Within PBEsol, Zr2CN in P4/mmm is found to have a volume of 12.2 Å³/atom.
Within PBE, TmTb2Co7B2 in P6_3/mmc is found to have a volume of 13.0 Å³/atom.
Within PBE, Ag2InN2I in I-4m2 ((001)-plane biaxial strain: +1.5%, cell clamped out of plane) is found to have a calculated band gap of 0.00 eV.
Within GFN1-xTB (tight binding), Al4P2AsSb in Pmm2 (+1.5% uniaxial strain along [001]) (remark: without LO-TO splitting) is found to have a top optical phonon of 406 cm-1.
Nb2AsP in Pc (-1% uniaxial strain along [100]) was studied in r2SCAN, where its volume equals 16.7 Å³/atom.
Within PBE, WC-type molybdenum phosphide (pressure: 10 GPa) is found to have a volume of 13.9 Å³/atom. As measured, MoP (P-6m2) at ambient pressure has a volume of 14.35 Å³/atom (diffraction).
Within LDA, rock-salt AgCl in Fm-3m (+2% biaxial strain in the (001) plane, other dimensions held) (remark: doubtful) is found to have a birefringence (extraordinary less ordinary index) of 0.034.
InGa3P2As2 in Pmm2 was studied in BLYP, where its hole mass (harmonic mean over directions) equals 0.119 m_e.
1T-titanium ditelluride in P-3m1 was studied in rev-vdW-DF2, where its volume equals 26.5 Å³/atom. Experimentally, it has a volume of 26.76 Å³/atom (diffraction).
Ti2NbVSi4 in Pmmm ((001) in-plane biaxial strain of +3%) was studied in PBE, where its volume equals 15.0 Å³/atom.
Cd2SSe in I212121 (-2% biaxial strain in the (001) plane) was studied in LDA, where its mean electron mass equals 0.06 m_e.
A sheet of SnSe2 (-1.2% biaxial strain in its plane) was studied in LDA, where its calculated smallest direct gap equals 1.065 eV.
LiCuH2 in P4/mmm was studied in LAK, where its energy of formation equals -0.09 eV/atom.
Within PBE, SnWS4 in Imma ((001) in-plane biaxial strain of +0.5%) is found to have a lattice constant a of 6.810 Å, a lattice constant b of 7.816 Å, a lattice constant c of 10.81 Å, a density of 4.975 g/cm³, a mean distance to the nearest neighbour of 2.447 Å and a shortest distance from S to its first shell of neighbours of 2.377 Å.
Mn2AuIn in P4/mmm ((110) in-plane biaxial strain of -1%) was studied in MACE-MPA-0 (machine-learned potential), where its volume equals 16.9 Å³/atom.
Within PBE+D3(BJ), AlB2As3 in P-3m1 is found to have an energy of formation of 0.22 eV/atom.